Computed values

crystal, symmetry, system, theory, remark, result, experimental value
PbGe3S2Se2, "Imm2, No. 44", -, optB88-vdW, -, ΔHf -0.42 eV per atom, -
Sn4S2TeSe, "Pm, No. 6", -, PET-OMAD-S (machine-learned potential), -, average volume per atom 26.2 Å³/atom, -
MoHfLi2O4, "P-6m2, No. 187", -, DFT-PBEsol, -, ΔHf -2.24 eV per atom, -
CoPdOS, "R3m, No. 160", -, PET-OMat-S (machine-learned potential), -, average volume per atom 13.2 Å³/atom, -
Zr3GeO8, "Immm, No. 71", "ε_[010] = -1%, uniaxial", DFT-PBE, -, d_max from Zr to its first coordination shell 2.148 Å; avg. transverse strain εT 0.122 %, -
H2SeO3, "P1, No. 1", under an applied pressure of 2 GPa, PBEsol+D3(BJ), -, CBM effective mass 0.92 m_e, -
MgGeP2, "Pna21, No. 33", -, DFT-PBE, -, hole effective mass mh* harmonically averaged over directions 0.343 m_e, -
GaBSF4, "F-43m, No. 216", -, SevenNet-0 (machine-learned potential), -, lowest ω_opt(Γ) (< 0 if imaginary) 68.69 1/cm, -
K2MnPI, Ima2, +2% biaxial strain in the (100) plane, DFT-PBE, not the ground state, net magnetization 1.00 Bohr magnetons per atom, -
Sn2Au3Co3, "R-3m, No. 166", -, DFT (LDA), doubtful: it includes the strain energy of another functional's geometry, ΔHf 0.13 eV per atom, -
Al2CS, "P3m1, No. 156", -, DFT-PBE, -, lattice parameter a 3.459 Å; unit cell dimension c 6.098 Å; density ρ 2.576 g/cm3; nearest-neighbor distance averaged over all atoms 2.048 Å, -
AsSc3SeTe5, "Cm, No. 8", -, rVV10, doubtful: it includes the strain energy of another functional's geometry, ΔHf -0.74 eV per atom, -
ReSnSe4, "P3m1, No. 156", under an applied pressure of 0.5 GPa, rev-vdW-DF2, -, DOS within ~0.2 eV of EF 0.498 states/eV per atom; degree of spin polarisation around EF 53.82 %; largest atomic spin magnetic moment 0.836 Bohr magnetons, -
SnGe2C, "P-6m2, No. 187", -, DFT (r2SCAN), -, average volume per atom 19.5 Å³/atom, -
AlN, -, "uniaxially strained by -2.25% along [11-20], zero transverse strain", rev-vdW-DF2, -, computed E_gap 4.62 eV, "unstrained AlN (wurtzite, P63mc): band gap = 6.02 eV (298 K)"
SrMnPb2, I4/mmm, -, PET-OMat-S (machine-learned potential), not the ground state, compression modulus 27 GPa, -
L12 GaFe3, "Pm-3m, No. 221", -, PET-OMat-S (machine-learned potential), without LO-TO splitting, highest Γ-point phonon frequency 276 1/cm, -
MoW3Se4Te4, "Pm, No. 6", -, rev-vdW-DF2, doubtful, hole effective mass mh* harmonically averaged over directions 1.326 m_e, -
HfZr3O8, P4/mmm, -, SevenNet-0 (machine-learned potential), -, average volume per atom 11.3 Å³/atom, -
AgLaO2, "P63/mmc, No. 194", under an applied pressure of 5 GPa, DFT-PBE, without LO-TO splitting, highest Γ-point phonon frequency 635 1/cm, -
AlSb, -, "free-standing 2D crystal, uniaxial ΔL/L0 = +1.5% along the in-plane direction orthogonal to a shortest lattice vector", MS2, -, E_vac − EF 4.29 eV, -
AlGaPN, "Pmm2, No. 25", -, DFT-PBEsol, -, lowest ω_opt(Γ) (< 0 if imaginary) 149.9 1/cm, -
SnS2, -, "free-standing 2D crystal, strained +1.5% along both in-plane axes", PET-MAD-S 1.6 (machine-learned potential), -, strain energy Es 5.272 meV atom⁻¹; mean in-plane stress (σxx + σyy)/2 (negative in compression) 1.404 N/m, -
C40 CrSi2, -, ε_biax = -2.25% in the (0001) plane, SevenNet-0 (machine-learned potential), -, average volume per atom 11.6 Å³/atom, unstrained CrSi2 (P6422): volume = 12.02 Å³/atom (diffraction)
VNb2TaO10, "Pm, No. 6", under an applied pressure of 4 GPa, DFT-PBEsol, -, hole effective mass mh* harmonically averaged over directions 2.309 m_e, -
ZrHfSi2O8, "I-4, No. 82", -, revTPSS, -, average volume per atom 9.8 Å³/atom, -
NaSi, "C2/c, No. 15", ε_biax = +1.6% in the (001) plane, HSE06@PBE, -, computed E_gap 1.68 eV, -
marshite (CuI), -, "+2% biaxial strain parallel to (111), zero out-of-plane strain", GFN1-xTB (tight binding), -, CBM effective mass 0.18 m_e, "unstrained CuI (γ, zincblende, F-43m): electron mass = 0.3 m_e"
ordered InP0.5As0.5, "P-4m2, No. 115", ε_biax = +0.75% in the (001) plane, GFN1-xTB (tight binding), -, strain energy Es 0.575 meV atom⁻¹; average in-plane stress (σxx + σyy)/2 (tensile > 0) 0.453 GPa, -
Pt2SnTaTe8, "P2/m, No. 10", -, PET-OMat-S (machine-learned potential), doubtful: it includes the strain energy of another functional's geometry, ΔHf -0.25 eV per atom, -
ordered In0.4Ga0.6P, "C2, No. 5", using the In2Ga3As5 cell parameters, PBE+D3, doubtful: the gap is so narrow that the bands may be inverted, CBM effective mass 0.02 m_e, -
beta-Si3N4, "P63/m, No. 176", -, DFT-PBEsol, -, average volume per atom 10.6 Å³/atom, "volume = 10.39 Å³/atom (200 K, diffraction)"